Ba2ZrReO6 (I4/mcm) by r²SCAN => largest atomic moment 1.25 μB, magnetisation 0.00 T, lead of parallel spins over the best other order -396 meV per magnetic atom
CuAu-type LiBi by r²SCAN+D4 => formation energy -0.40 eV/atom
Sr5SnBr6 (C2/m) by HSE => calculated band gap 0.65 eV
LiCoRhSb (P4/nmm) by r²SCAN => bulk modulus 133 GPa
CH3BF2 (P21/m) by r²SCAN+D4 => volume 10.4 Å³/atom
TlLuO2 (R-3m) by r²SCAN+rVV10 => formation energy -2.61 eV/atom
K2FeH5 (C2/m) by r²SCAN => magnetic moment 0.00 μB/atom
BaBe2(BO3)2 (Fddd) by r²SCAN => electronic permittivity by r2SCAN 2.82
chalcopyrite AgGaSe2 by GGA-PBE => magnetic moment 0.00 μB/atom
AlSiTe3 (P-31m) by r²SCAN+rVV10 => energy given off on taking up O2 9.38 eV per molecule, mass that the first step takes up as O2 5.5 %
NaCo2Te2 (I4/mmm) by r²SCAN (remark: the magnetic order is undecided) => magnetic moment 0.00 μB/atom
MoMnP (P-62m), j: 0.84, double counting: fixed, kelvin: 600 by PBEsol+DMFT at 600 K with J = 0.84 eV and a fixed double counting, paramagnetic => paramagnet's gap by DMFT 0.0 eV, mass enhancement by DMFT 2.1, electronic heat capacity coefficient γ by DMFT, per formula unit 28.6 mJ/(mol K²), paramagnet's largest lasting local moment along one axis by DMFT 1.4 μB, largest instantaneous local moment along one axis by DMFT 2.36 μB
CoNpTe (F-43m) by r²SCAN+rVV10 => formation energy -0.53 eV/atom
MnF2 (I41/amd) by r²SCAN+U+rVV10 => volume 14.7 Å³/atom [measured: MnF2 (P42/mnm): volume = 13.11 Å³/atom (diffraction)]
ScIBr (P63mc) by r²SCAN+rVV10 (remark: the magnetic order is undecided) => largest atomic moment 0.54 μB, magnetisation 0.00 T, lead of parallel spins over the best other order -1 meV per magnetic atom
Ba3Os2O7 (I4/mmm) by r²SCAN+rVV10 => density 8.73 g/cm³, energy above competing phases 61 meV/atom, cohesive energy 5.82 eV/atom, states at Fermi level 0.20 per eV per atom
Pu3Ru2Pb (P4/mmm) by GGA-PBE => density 14.17 g/cm³, energy above competing phases -2 meV/atom, cohesive energy 4.58 eV/atom, states at Fermi level 2.84 per eV per atom
B2 PdIn by r²SCAN => bulk modulus 134 GPa
Co(OH)2 (Fdd2) by r²SCAN => formation energy -1.04 eV/atom [measured: Co(OH)2 (pink, P-3m1): formation enthalpy = -539.7 kJ/mol (298.15 K)]
Lu2GeO5 (Cmc21) by HSE => formation energy -2.89 eV/atom
MgMn(BO3)2 (R-3) by r²SCAN+U => density 3.75 g/cm³
Ra2SbI (R-3m) by r²SCAN+rVV10 => density 5.91 g/cm³, energy above competing phases -19 meV/atom, cohesive energy 3.45 eV/atom
K3Ni2F8 (Cmmm) by r²SCAN+U => density 3.36 g/cm³, energy above competing phases 23 meV/atom
AgIrF7 (Imma) by GGA-PBE => magnetic moment 0.00 μB/atom